formula & symmetry & case & experiment & method & remark & result \\
\hline
Na2BaV4O12 & P4/mmm, No. 123 & - & - & PBE+U & - & largest atomic spin magnetic moment 0.000 μ_B \\
PtNi3SiGe3 & Pm, No. 6 & - & - & DFT (PBE) & - & volume per atom 14.3 Å³ per atom \\
Ag3Au3Sn2 & Pm & - & - & PET-OMat-S (machine-learned potential) & - & lowest optical phonon frequency at Γ (imaginary shown as negative) 24.42 cm^-1 \\
InAl5 & P2/m, No. 10 & +2.4% uniaxial deformation along [001] & - & DFT (PBE) & - & volume per atom 18.6 Å³ per atom \\
Ru5Si3 & Pbam, No. 55 & ε_biax = +0.8% in the (001) plane & - & PET-OMat-S (machine-learned potential) & - & volume per atom 13.3 Å³ per atom \\
AlGaCO & R3m, No. 160 & - & - & RPBE & - & lowest optical phonon frequency at Γ (imaginary shown as negative) 140.2 cm^-1 \\
skutterudite LaRu4As12 & - & - & Debye temperature 355 K (polycrystal, calorimetric, relaxation calorimetry) & PET-OMAD-S (machine-learned potential) & - & polycrystalline longitudinal sound velocity 5.381 km s⁻¹; S-wave velocity of the polycrystalline material 3.151 km s⁻¹; Debye temperature derived from elastic moduli 396.4 K \\
MgPbGe2N4 & Cm, No. 8 & - & - & PBE0@PBE & - & computed direct band gap 3.138 eV \\
BaCaHf2O6 & I-42m, No. 121 & - & - & r2SCAN+rVV10 & - & electron effective mass m* 0.83 m₀ \\
InGaN2 & R3m, No. 160 & - & - & DFT-LDA & - & volume per atom 13.2 Å³ per atom \\
Co2Ni5 & Immm, No. 71 & - & - & MEAM (force field) & - & volume per atom 11.0 Å³ per atom \\
Ga5AlP3As3 & Pmm2, No. 25 & - & - & DFT (PBE) & doubtful & electron effective mass m* 0.09 m₀ \\
GeSiO4 & Cmmm, No. 65 & P = 3 GPa & - & DFT (PBEsol) & - & lattice parameter a 6.027 angstrom; unit-cell edge length b 6.091 angstrom; lattice parameter c 2.773 angstrom; density 5.373 g cm⁻³; average distance from each atom to its closest neighbor 1.799 angstrom; mean distance between the germanium site and the 6 closest atoms 1.872 angstrom \\
half-Heusler LuPtSb & - & - & - & CHGNet 0.3.0 (machine-learned potential) & without LO-TO splitting & top zone-centre optical mode 110 cm^-1 \\
hafnium titanate & P-4m2, No. 115 & - & HfTiO4 (orthorhombic, Pbcn): optical gap 3.42 eV (film, as deposited, indirect allowed transition, XPS Hf:Ti 0.48:0.52, optical absorption) & hybrid DFT (HSE06) & - & computed energy gap 3.89 eV \\
CdHgZnTe3 & P3m1, No. 156 & ε_biax = -3.6% in the (0001) plane & - & DFT (PBEsol) & - & lattice parameter a 4.332 angstrom; lattice parameter c 11.35 angstrom; density 6.856 g cm⁻³; average distance from each atom to its closest neighbor 2.690 angstrom; shortest Zn–neighbor distance in the first coordination shell 2.616 angstrom; longest Zn–X distance (X = first-shell neighbor) 2.642 angstrom \\
wolframite-type MnReO4 & - & - & a = 4.802, b = 5.632, c = 5.08 Å (single crystal, single-crystal X-ray diffraction, on the paper's own axes) & PBE+U & - & lattice parameter a 4.834 angstrom; unit-cell edge length b 5.722 angstrom; lattice parameter c 5.163 angstrom; lattice angle β of the conventional cell 93.00 ° \\
PbSn4S5 & I4/mmm, No. 139 & - & - & DFT (PBEsol) & - & lowest optical phonon frequency at Γ (imaginary shown as negative) 27.47 cm^-1 \\
CuO & Cmce & - & CuO (tenorite, C2/c): formation enthalpy -37.6 kcal/mol (298 K) & rVV10 & - & formation energy -0.57 eV per atom \\
Ga2SeS & P3m1, No. 156 & P3m1 chemical order, 33% hetero-pairs & - & PBE+D3(BJ) & - & density 4.505 g cm⁻³; average distance from each atom to its closest neighbor 2.418 angstrom \\
ScAlN2 & P-4m2 & - & - & DFT (PBEsol) & - & bulk modulus B 169 GPa \\
antimony trifluoride & Fm-3m, No. 225 & - & SbF3 (Ama2): density 4.38 g/cm³ & DFT (r2SCAN) & - & density 6.750 g cm⁻³; average distance from each atom to its closest neighbor 2.426 angstrom; lattice parameter a 5.603 angstrom; mean distance between the antimony site and the 8 closest atoms 2.426 angstrom \\
kesterite-type CZTS & - & +1.5% uniaxial deformation along [001] & unstrained Cu2ZnSnS4 (kesterite, I-4): a = 5.434, c = 10.868 Å (powder, X-ray diffraction), density 4.56 g/cm³ & DFT (PBEsol) & - & lattice parameter a 5.351 angstrom; lattice parameter c 10.93 angstrom; density 4.663 g cm⁻³; average distance from each atom to its closest neighbor 2.309 angstrom; shortest S–neighbor distance in the first coordination shell 2.282 angstrom; longest S–X distance (X = first-shell neighbor) 2.444 angstrom \\
alpha-mercuric iodide & P4_2/nmc, No. 137 & - & volume 39.46 Å³/atom (diffraction) & r2SCAN+D3(BJ) & - & volume per atom 40.9 Å³ per atom \\
InGa3P4 & P-4m2, No. 115 & - & - & PET-OMat-S+D3(BJ) (machine-learned potential) & - & GH 42.11 GPa; Young's modulus (Voigt–Reuss–Hill average) 106.7 GPa; elastic tensor component C11 140.8 GPa; elastic tensor component C12 29.30 GPa; elastic tensor component C13 57.34 GPa; elastic tensor component C33 115.2 GPa \\
Sm2Mn3Ir9 & Cmcm, No. 63 & - & - & DFT (PBE) & - & volume per atom 16.3 Å³ per atom \\
1T-hafnium disulfide & - & ε_biax = -1% in the (0001) plane & unstrained HfS2 (hexagonal, P-3m1): a = 3.64, c = 5.84 Å, density 6.03 g/cm³ (theoretical density) & PBE+D3(BJ) & - & lattice parameter a 3.569 angstrom; lattice parameter c 5.768 angstrom; density 6.332 g cm⁻³; average distance from each atom to its closest neighbor 2.534 angstrom; shortest Hf–neighbor distance in the first coordination shell 2.534 angstrom; longest Hf–X distance (X = first-shell neighbor) 2.534 angstrom \\
GeBiSbTe4 & - & sheet, +1% biaxial strain in its plane & - & DFT (PBEsol) & - & strain energy per atom 1.398 meV/atom; mean normal membrane stress (tension positive) 1.058 N/m \\
Cs3Mn2NiF9 & R-3m, No. 166 & - & - & PBE+U & - & formation energy -2.89 eV per atom \\
SnGeSi4N8 & Pm, No. 6 & ε_biax = -1% in the (001) plane & - & PBE0@PBE & - & computed energy gap 4.86 eV \\
Na4FeO3 & Cc, No. 9 & without spin polarization & Na4FeO3 (Cc): volume 14.99 Å³/atom (diffraction) & DFT (PBEsol) & - & volume per atom 14.4 Å³ per atom \\
MoReSe4 & - & 2D sheet, -1.5% in-plane biaxial strain & - & DFT (r2SCAN) & - & workfunction 4.38 eV \\